Compound, Space group, System, Functional, Remark, Result, experiment
Sc3InAl2N6, Cm, -, PBE, doubtful: it includes the strain energy of another functional's geometry, ΔHf -1.20 eV atom⁻¹, -
ScTaPd2Ge2, R3m, on the lattice of ScTaPd2Sn2, GW (G0W0 from PBEsol), -, calculated smallest direct gap 1.163 eV, -
Ge₈SSe₃Te₄, C2/m, -, optB88-vdW, -, ΔHf -0.21 eV atom⁻¹, -
bcc Nb, -, -, GFN1-xTB (tight binding), -, bulk modulus K 100 GPa, "bulk modulus 168 GPa (bcc, 293 K, adiabatic)"
PdNi₃In₂, P-6m2, -1% isotropic strain within the (0001) plane, PBEsol, -, density of electronic states g(E) within roughly 0.2 eV on either side of the Fermi level 0.842 states/eV per atom; strain energy per atom 3.007 meV per atom; ⟨σ∥⟩ (tension positive) -2.982 GPa, -
YIn₂Al₂N₅, Cm, uniaxial strain ε = +1% along [010], PBE, -, mh* (harmonic average over directions) 1.881 m_e; strain energy per atom 0.705 meV per atom; uniaxial stress σ (positive in tension) 1.702 GPa, -
CdHgH₃F, Amm2, -, PBE+D3(BJ), -, theoretical density 6.571 g/cm3; average nearest-neighbour interatomic distance 1.781 Å; a 3.724 Å; b-axis lattice constant 6.421 Å; length of lattice vector c 7.081 Å; average distance from the Cd site to its 6 nearest neighbors 2.243 Å, -
W₂Ta₂Se₃Te₅, P3m1, -, LDA, -, calculated Eg 0.00 eV, -
TaWO₄, P-42₁m, uniaxial strain ε = -3% along [100], r2SCAN, -, length of lattice vector c 5.720 Å; theoretical density 10.37 g/cm3; average nearest-neighbour interatomic distance 1.990 Å; shortest O–neighbor distance in the first coordination shell 1.936 Å; d_max from O to its first coordination shell 2.103 Å; average transverse strain 1.160 %, -
Ruddlesden-Popper Ba₂PbO₄, -, -, optB88-vdW, -, calculated smallest direct gap 1.363 eV, -
WSO₆, P4mm, -, PBEsol, doubtful: the cell is unstable against strain in DFT, elastic tensor component C11 405.3 GPa; elastic tensor component C12 153.3 GPa; elastic tensor component C13 49.89 GPa; elastic tensor component C33 93.10 GPa; elastic tensor component C44 41.36 GPa, -
PbCdS₂, P3m1, -, r2SCAN, doubtful, mh* (harmonic average over directions) 0.768 m_e, -
In2Ga3AlN6, Cm, -, PBE, -, shortest N–neighbor distance in the first coordination shell 1.924 Å; d_max from N to its first coordination shell 2.191 Å, -
InGaO₂, P6₃/mmc, -, rev-vdW-DF2, -, volume 12.9 Å³ per atom, -
TiO₂, P3₂21, +1.6% isotropic strain within the (0001) plane, GFN1-xTB (tight binding), -, me* 2.00 m_e, "unstrained TiO2 (anatase, I41/amd): electron mass 1 m_e (smallest effective mass, slightly oxygen-deficient)"
ZrPtS₄, C2/m, -, LDA (VWN), -, calculated smallest direct gap 0.584 eV, -
HfWO4, Pc, +1% uniaxial strain along [001], PW91, -, density of electronic states g(E) within roughly 0.4 eV on either side of the Fermi level 0.345 states/eV per atom, -
Li₃TaO₄, Pmn2₁, uniaxial strain ε = +1% along [001], PBE, doubtful, mh* (harmonic average over directions) 3.464 m_e, -
rock-salt AgCl, Fm-3m, +1.6% biaxial strain in the (111) plane, PBE, without LO-TO splitting, highest Γ-point phonon frequency 92 1/cm, "unstrained AgCl (Fm-3m): highest zone-centre phonon 105 cm⁻¹ (290 K, far-infrared reflection)"
InAlO3, R3c, +1.5% biaxial strain in the (0001) plane, PBE, doubtful, mh* (harmonic average over directions) 3.673 m_e, -
Sn₂Si₃, R-3m, -, PBEsol, -, volume 25.3 Å³ per atom, -
ScY₂AlO₆, R3, -, PBEsol, -, ΔHf -3.38 eV atom⁻¹, -
NaLiNb₂O₆, R3, "[0001], [11-20] shear strain component = +3%", PBE, doubtful, mh* (harmonic average over directions) 2.485 m_e, -
Ba₃SiO, Pm-3m, -, PBE, doubtful, longitudinal wave speed cL in a polycrystal 3.905 km/s; isotropic aggregate VS 2.291 km/s; Debye temperature from elastic constants 238.5 K, -
YGaAlN₃, P2₁, -, PBE, -, calculated Eg 2.49 eV, -
CoAgNi, P3m1, uniaxial strain ε = -0.75% along [0001], vdW-DF, doubtful, calculated Eg 0.00 eV, -
TiVW, Imma, -, revPBE, -, density of electronic states g(E) within roughly 0.2 eV on either side of the Fermi level 1.371 states/eV per atom, -
ScNbS4, I-4, -, PBE+D3(BJ), -, mh* (harmonic average over directions) 2.315 m_e, -
Cd₃PbS₄, Pm-3m, -, PBEsol, -, volume 21.0 Å³ per atom, -
CaMgS2, R-3m, -, PW91, -, volume 20.5 Å³ per atom, -
Zn₅S₄Se, I-4m2, "+2.4% (001) biaxial strain, out-of-plane dimension fixed", HSEsol, -, calculated smallest direct gap 2.745 eV, -
VCl₃, -, ultrathin sheet, PBE, -, magnetization M 0.50 μB per atom, -